First-principles data

1. Cd4MgTe5 (I-4m2): PET-OMAD-S (machine-learned potential) minimum optical phonon frequency ω_min at the Γ point (imaginary modes negative) 27.78 cm⁻¹
2. MoW2Ta3 (Cmm2): r²SCAN+rVV10 electronic DOS in a window of about ±0.2 eV centered on the Fermi energy 0.695 states/eV per atom
3. Si4C3Ge (I-42m), -0.5% uniaxial strain parallel to [110]: r2SCAN meta-GGA strain energy 0.352 meV per atom, σ_uniaxial (tensile > 0) -1.746 GPa
4. AuIn (Pm-3m): DFT-LDA electronic DOS in a window of about ±0.2 eV centered on the Fermi energy 0.418 states/eV per atom, average electron speed at the Fermi level 11.06 10⁵ m/s
5. WNi3B4 (Cm): r²SCAN+rVV10 atomic volume 8.7 Å³ per atom
6. lanthanum scandium oxide (Imma): WC calculated direct band gap 3.958 eV [experiment: LaScO3 (Pnma): band gap = 6.0 eV (onset of optical conductivity)]
7. GaIn3NSb3 (R3m): r2SCAN meta-GGA (remark: without LO-TO splitting) highest Γ-point phonon frequency 504 cm⁻¹
8. AsOF (P-1), at 2 GPa: rVV10 calculated direct band gap 3.511 eV
9. rock-salt strontium monoselenide: r2SCAN meta-GGA cell length a 6.277 Å, density ρ 4.473 g/cm^3, ⟨dNN⟩ 3.139 Å, minimum distance from Se to its nearest neighbors 3.139 Å, longest Se bond length in the first coordination shell 3.139 Å [experiment: a = 6.246 Å (rock salt), density = 4.544 g/cm³]
10. Pb2ClF5 (I4mm): MS2 (remark: doubtful: it includes the strain energy of another functional's geometry) enthalpy of mixing ΔH_mix from the Fm-3m end members PbF3 and PbCl3 -5.517 meV per atom
11. BaSrGe4As4 (P2/m): r²SCAN+rVV10+SOC atomic volume 24.5 Å³ per atom
12. In2SbBi (P-4m2): r²SCAN+D3(BJ) atomic volume 36.3 Å³ per atom